First-principles data

YCuSe₂ [P2/m] / BLYP / cell volume per atom 25.2 Å³/atom
Ta2TiMo3 [P4/mmm] / PET-OMat-S (machine-learned potential) / cell volume per atom 16.5 Å³/atom
WReSSe₃ [Pmn2₁] / r2SCAN+rVV10 / cell volume per atom 19.9 Å³/atom
delta-TaNO / DFT-r2SCAN / cell volume per atom 13.1 Å³/atom; vs measured: TaNO (P21/c): volume = 10.76 Å³/atom (diffraction)
Na2CsNbO4 [I-42m], -3% biaxial strain in the (001) plane / DFT-HSE06 / cell volume per atom 17.8 Å³/atom
MoI6 [R-3], at 8 GPa / r2SCAN+rVV10 / cell volume per atom 28.8 Å³/atom
CaPdAl₆ [P4/mmm], -1.6% biaxial strain in the (001) plane / SG4 / cell volume per atom 18.8 Å³/atom
ScNaF₄ [P4/mmm] / MS-PBEl / cell volume per atom 12.1 Å³/atom; vs measured: ScNaF4 (P31): volume = 12.50 Å³/atom (293 K, diffraction)
ScBiSb₂Te₆ [R3m] / r2SCAN+rVV10 / cell volume per atom 32.6 Å³/atom
Zr3NiO [Cmcm], +1% biaxial strain in the (001) plane / DFT-PBEsol / cell volume per atom 15.8 Å³/atom
Zr₂Nb₂VN₅ [P3m1] / DFT-PBEsol / cell volume per atom 10.7 Å³/atom
Lu2AsBi [R-3m], +2.4% biaxial strain in the (0001) plane / DFT-PBEsol / cell volume per atom 25.8 Å³/atom
LuGeBi [Cmcm] / DFT-HSE06 / cell volume per atom 24.6 Å³/atom
ordered Ta₀.₇₅Nb₀.₂₅ [Cmcm] / PET-OMAD-S (machine-learned potential) / cell volume per atom 17.6 Å³/atom
Cu₂GeS₃ [Imm2] / DFT-PBEsol / cell volume per atom 18.0 Å³/atom
PtSeTe [P-3m1] / BEEF-vdW / cell volume per atom 24.3 Å³/atom
Ba2CaS3 [P-3m1] / DFT-HSE06 / cell volume per atom 29.4 Å³/atom
Cs₂TeBr₃Cl₃ [Cm] / MACE-MPA-0 (machine-learned potential) / cell volume per atom 38.2 Å³/atom
GaAlN2 [R-3m] / PET-OMAD-S (machine-learned potential) / cell volume per atom 8.9 Å³/atom
ordered GaP₀.₅As₀.₅ [Cm] / DFT-HSE06 / cell volume per atom 21.6 Å³/atom
Ir₅Pt₃ [P4/mmm], at 5 GPa / PET-MAD-S 1.6 (machine-learned potential) / cell volume per atom 14.4 Å³/atom
ordered YP₀.₅Sb₀.₅ [P4/mmm] / DFT-HSE06 / cell volume per atom 26.3 Å³/atom
GaAl2Sb3 [I-4m2], at 1.5 GPa / DFT-r2SCAN / cell volume per atom 28.6 Å³/atom
InAl₄BiSb₄ [Cm] / PET-MAD-S 1.6+D3(BJ) (machine-learned potential) / cell volume per atom 30.6 Å³/atom
PbSr₃S₄ [P4/mmm] / DFT-r2SCAN / cell volume per atom 27.4 Å³/atom
TaW₄ [I4/mmm] / DFT-r2SCAN / cell volume per atom 16.2 Å³/atom
Mg3ZnO4 [Pm-3m], -4.5% uniaxial strain along [111] / DFT-PBEsol / cell volume per atom 9.2 Å³/atom
NiPtPd8Bi2 [C2/m], at 3 GPa / r2SCAN+SOC / cell volume per atom 15.8 Å³/atom
Nb₂Si [I4/mcm] / DFT (LDA) / cell volume per atom 15.6 Å³/atom
ZrTiAs2 [P-6m2] / DFT-HSE06 / cell volume per atom 18.5 Å³/atom
AlNb₂MoW₂ [C2/m] / DFT-r2SCAN / cell volume per atom 16.3 Å³/atom
ZnPd₅Al₄ [P4/mmm] / DFT (LDA) / cell volume per atom 13.7 Å³/atom